r2SCAN+rVV10 gives Li3Ba3Ag2 in Cmcm, No. 63 (remark: the magnetic order is undecided) a largest atomic moment of 0.03 μB, a magnetisation of 0.02 T and a size of the spin polarisation at Fermi level of 9 %.

DFT (r2SCAN) predicts that Sc2TaCo3 in Cmmm, No. 65 has a largest atomic moment of 1.35 μB, a magnetisation of 0.28 T, a size of the spin polarisation at Fermi level of 60 % and a lead of parallel spins over the best other order of 69 meV per magnetic atom.

DFT (r2SCAN) gives CaLaN4 in I41/amd (remark: the magnetic order is undecided) a largest atomic moment of 0.11 μB, a magnetisation of 0.00 T, a size of the spin polarisation at Fermi level of 0.00 % and a lead of parallel spins over the best other order of -3 meV per magnetic atom.

DFT (r2SCAN) predicts that LiCeTiO4 in P4/nmm, No. 129 (remark: the magnetic order is undecided) has a largest atomic moment of 0.86 μB, a magnetisation of 0.13 T, a size of the spin polarisation at Fermi level of 76 % and a lead of parallel spins over the best other order of 3 meV per magnetic atom.

DFT (r2SCAN) predicts that LaCoNiAs2 in I-4m2 has a largest atomic moment of 1.42 μB, a magnetisation of 0.00 T, a size of the spin polarisation at Fermi level of 0.00 % and a lead of parallel spins over the best other order of -7 meV per magnetic atom.

DFT (r2SCAN) predicts that tetragonal Sr2NiMoO6 has a largest atomic moment of 1.64 μB, a magnetisation of 0.00 T and a lead of parallel spins over the best other order of -33 meV per magnetic atom. Measurements on it find an ordered moment of 1.92 μB (for Ni, 2 K, neutron powder diffraction).

DFT (r2SCAN) predicts that Co2FeO4 in Imma, No. 74 has a largest atomic moment of 3.85 μB, a magnetisation of 0.34 T and a lead of parallel spins over the best other order of -129 meV per magnetic atom. Experimentally, Co2FeO4 (spinel, Fd-3m) has a saturation moment per atom of 0.14 μB (0 K).

DFT (r2SCAN) gives Y3MgAl in P4_2nm, No. 102 a largest atomic moment of 0.33 μB, a magnetisation of 0.08 T and a size of the spin polarisation at Fermi level of 21 %.

DFT (r2SCAN) predicts that GdCu4Ga in Cmmm, No. 65 has a largest atomic moment of 7.11 μB, a magnetisation of 0.00 T, a size of the spin polarisation at Fermi level of 0.00 % and a lead of parallel spins over the best other order of -25 meV per magnetic atom.

DFT (r2SCAN) predicts that Fe13Pt3 in Pm-3m, No. 221 has a largest atomic moment of 3.08 μB, a magnetisation of 2.24 T, a size of the spin polarisation at Fermi level of 42 % and a lead of parallel spins over the best other order of 120 meV per magnetic atom.

r2SCAN+U predicts that Zn3Mn3(AsO4)4 in P2_1/c, No. 14 has a largest atomic moment of 4.18 μB, a magnetisation of 0.00 T and a lead of parallel spins over the best other order of -6 meV per magnetic atom.

DFT (r2SCAN) predicts that NdScGe in I4/mmm (remark: 4f moments left out) has a largest atomic moment of 0.25 μB, a magnetisation of 0.16 T, a size of the spin polarisation at Fermi level of 50 % and a lead of parallel spins over the best other order of 15 meV per magnetic atom.

DFT (r2SCAN) gives Co2HfGa in Fm-3m, No. 225 a largest atomic moment of 1.22 μB, a magnetisation of 0.00 T, a size of the spin polarisation at Fermi level of 0.00 % and a lead of parallel spins over the best other order of -58 meV per magnetic atom. Experiment gives it a saturation moment per atom of 0.135 μB (at 4.2 or 5 K).

DFT (r2SCAN) predicts that Pd2MnIn in Fm-3m (remark: the magnetic order is undecided) has a largest atomic moment of 4.22 μB, a magnetisation of 0.80 T, a size of the spin polarisation at Fermi level of 18 % and a lead of parallel spins over the best other order of 1 meV per magnetic atom. Experimentally, it has an ordered moment of 4.3 μB (for Mn, by neutron diffraction).

r2SCAN0 predicts that HfMoO4 in P2/c, No. 13 has a largest atomic moment of 1.10 μB, a magnetisation of 0.00 T and a lead of parallel spins over the best other order of -1 meV per magnetic atom.

DFT (r2SCAN) predicts that Sc4RhIn in F-43m (remark: the magnetic order is undecided) has a largest atomic moment of 0.06 μB, a magnetisation of 0.04 T and a size of the spin polarisation at Fermi level of 33 %.

DFT (r2SCAN) gives Ti2VPd in Fm-3m, No. 225 a largest atomic moment of 1.77 μB, a magnetisation of 0.23 T, a size of the spin polarisation at Fermi level of 36 % and a lead of parallel spins over the best other order of 95 meV per magnetic atom.

vdW-DF-cx predicts that Ba4InO in Cmcm, No. 63 (remark: the magnetic order is undecided) has a largest atomic moment of 0.05 μB, a magnetisation of 0.06 T and a size of the spin polarisation at Fermi level of 45 %.

r2SCAN+U gives NiTi2O5 in C2/c, No. 15 a largest atomic moment of 1.69 μB, a magnetisation of 0.00 T and a lead of parallel spins over the best other order of -3 meV per magnetic atom.

DFT (r2SCAN) predicts that HgCrTeO6 in P312 has a largest atomic moment of 1.66 μB, a magnetisation of 0.21 T and a lead of parallel spins over the best other order of 3 meV per magnetic atom.

r2SCAN+U predicts that Mg2MnF6 in P-31m (remark: the magnetic order is undecided) has a largest atomic moment of 4.32 μB, a magnetisation of 0.00 T and a lead of parallel spins over the best other order of 0.0 meV per magnetic atom.

r2SCAN+rVV10 predicts that Y2CuSe in R-3m, No. 166 (remark: the magnetic order is undecided) has a largest atomic moment of 0.07 μB, a magnetisation of 0.00 T, a size of the spin polarisation at Fermi level of 0.00 % and a lead of parallel spins over the best other order of -2 meV per magnetic atom.

r2SCAN+U predicts that Ni3Fe2(HPO3)4(SeO3)2·2H2O in P-1, No. 2 has a largest atomic moment of 3.94 μB, a magnetisation of 0.00 T and a lead of parallel spins over the best other order of -8 meV per magnetic atom.

DFT (r2SCAN) predicts that Ba2Zn3Al in P-6m2, No. 187 (remark: the magnetic order is undecided) has a largest atomic moment of 0.09 μB, a magnetisation of 0.01 T and a size of the spin polarisation at Fermi level of 8 %.

DFT (r2SCAN) gives Y2Ru2O7 in Fd-3m (remark: the magnetic order is undecided) a largest atomic moment of 1.18 μB and a magnetisation of 0.00 T. When it is measured, the ordered moment is 1.36 μB (for Ru, roughly, by neutron scattering).

r2SCAN+U predicts that BaCoTeO6 in P312, No. 149 has a largest atomic moment of 0.96 μB, a magnetisation of 0.00 T and a lead of parallel spins over the best other order of -1 meV per magnetic atom.

DFT (r2SCAN) gives Sc3RhSi3 in Pnma (remark: the magnetic order is undecided) a largest atomic moment of 0.06 μB, a magnetisation of 0.02 T and a size of the spin polarisation at Fermi level of 18 %.

r2SCAN+U predicts that LaBi4Fe5O15 in P1, No. 1 has a largest atomic moment of 3.92 μB, a magnetisation of 0.00 T and a lead of parallel spins over the best other order of -220 meV per magnetic atom.

DFT (r2SCAN) gives ZrVF6 in Fm-3m, No. 225 a largest atomic moment of 2.22 μB, a magnetisation of 0.00 T and a lead of parallel spins over the best other order of -6 meV per magnetic atom.

r2SCAN+rVV10 gives Ni3GeH in Pm-3m, No. 221 (remark: the magnetic order is undecided) a largest atomic moment of 0.05 μB, a magnetisation of 0.04 T, a size of the spin polarisation at Fermi level of 5 % and a lead of parallel spins over the best other order of 0.0 meV per magnetic atom.

DFT (r2SCAN) predicts that LiNiO2 in C2/m, No. 12 (remark: the magnetic order is undecided) has a largest atomic moment of 0.84 μB and a size of the spin polarisation at Fermi level of 100 %.

r2SCAN+rVV10 predicts that Sr2MnS3 in Pnma, No. 62 has a largest atomic moment of 4.04 μB, a magnetisation of 0.00 T and a lead of parallel spins over the best other order of -72 meV per magnetic atom.